First-principles data

When F₂HK₃ in No. 71 is calculated with HSE06 (remark: doubtful: it includes the strain energy of another functional's geometry), the ΔEf is -1.94 eV atom⁻¹. When BCu₆Sn₂ in No. 225 is calculated with PET-OMat-S (machine-learned potential), the ΔEf is 0.17 eV atom⁻¹. In experiments on RhPb2 (I4/mcm), the volume is 21.64 Å³/atom (diffraction). We ran r2SCAN on RhPb₂ intermetallic in No. 140 and found that its volume per atom is 22.2 Å³/atom. We ran HSE06 on AlN₂Ti₃ MAX phase and found that its computed E_gap is 0.00 eV. When Ru₂Ir intermetallic in No. 194 is calculated with r2SCAN, the electron-phonon resistivity at 300 K is 7.7 μΩ-cm. When Cd₄S₂SeTe in No. 119 (under an applied pressure of 1.5 GPa) is calculated with r2SCAN, the a-axis lattice constant is 5.662 Å, the lattice constant c is 11.23 Å, the ρ is 6.644 g/cc, the average distance from each atom to its closest neighbor is 2.710 Å and the Cd-site bond length averaged over the 6 nearest neighbours is 2.826 Å. We ran HSE06 on AgZn₂GaTe₄ (silver zinc gallium telluride) in No. 121 and found that its computed E_gap is 1.62 eV. When Mg8SeSTe6 in Pm (-2% uniaxial strain along [010]) is calculated with PET-MAD-S 1.6+D3(BJ) (machine-learned potential), the volume per atom is 30.4 Å³/atom. When FeO3Sr (Pm-3m) is measured, the band gap is 0.0 eV (film, ellipsometry). When cubic perovskite FeO₃Sr in No. 221 (ε = +4.5% along [001], all other strain components zero) is calculated with HISS, the computed E_gap is 0.00 eV. Measurements on unstrained AlN (zinc blende, F-43m) find a band gap of 5.34 eV (indirect). We ran DD-r2SCANH on 3C-AlN (applied [110]–[001] shear of +3.38%) and found that its computed E_gap is 5.30 eV. When RhNiIn₂ intermetallic in No. 123 is calculated with r2SCAN, the average DOS within approximately ±0.4 eV of the Fermi level is 0.549 states/eV per atom and the highest Gamma-point phonon wavenumber of the calculated cell is 222.9 1/cm. We ran r2SCAN on Mg₃BeSe₄ (magnesium beryllium selenide) in No. 215 and found that its compression modulus is 57 GPa. In experiments on unstrained BiO2 (C2/c), the volume is 13.98 Å³/atom (diffraction). When BiO2 in C2/c (-2.4% uniaxial strain along [100]) is calculated with vdW-DF3-opt2, the volume per atom is 14.2 Å³/atom. When TiTaNi₂Al₄ intermetallic in No. 25 is calculated with PBEsol, the computed E_gap is 0.00 eV. When KLiZnSe₂ (potassium lithium zinc selenide) in No. 119 is calculated with SOGGA, the hole effective mass mh* harmonically averaged over directions is 0.858 m₀, the Voigt–Reuss–Hill shear modulus is 16.33 GPa, the E_VRH is 41.35 GPa, the elastic stiffness constant C11 is 72.47 GPa and the elastic stiffness constant C12 is 9.58 GPa. When MgHg2ZnTe4 in P3m1 (+1.12% shear strain between [11-20] and [0001]) is calculated with PBEsol (remark: without LO-TO splitting), the highest Γ-point phonon frequency is 260 1/cm. We ran GFN1-xTB (tight binding) on BiGaIn₅P₅ in No. 25 and found that its compression modulus is 62 GPa. When Rb₂O (rubidium oxide) in No. 194 is calculated with SCAN+rVV10 (remark: doubtful: it relaxed to a cell whose proportions differ from the given one's by over 8%), the energy relative to the Fm3̄m phase is 76.33 meV atom⁻¹. In experiments on Al2O3 (R-3c), the exciton binding is 0.13 eV (from a model of the critical points, by vacuum ultraviolet spectroscopy). In experiments on Al2O3 (sapphire, R-3c), the refractive index is 1.76 (visible). When Al2O3 in Pnma is calculated with HSE06+BSE, the binding energy E_bind of the lowest momentum-direct exciton is 0.805 eV, the photon energy of the first optically allowed exciton resonance is 4.692 eV and the n at 589 nm including e–h interaction is 1.708. When BeAg₂SnSe₄ (beryllium silver tin selenide) in No. 82 is calculated with evGW0@r2SCAN, the computed minimum vertical band gap is 1.405 eV. When inverse Heusler Fe2CoSi in F-43m (+0.75% biaxial strain in the (001) plane) is calculated with PET-OMat-S (machine-learned potential), the volume per atom is 11.1 Å³/atom. When Sc3Ir2Zn in P4/mmm is calculated with HSE06 (remark: doubtful), the average DOS within approximately ±0.2 eV of the Fermi level is 0.163 states/eV per atom. When FNa₃Te in No. 221 is calculated with r2SCAN+D4, the static k value is 9.2. We ran HSE06 on CaPbScIn in F-43m and found that its compression modulus is 49 GPa.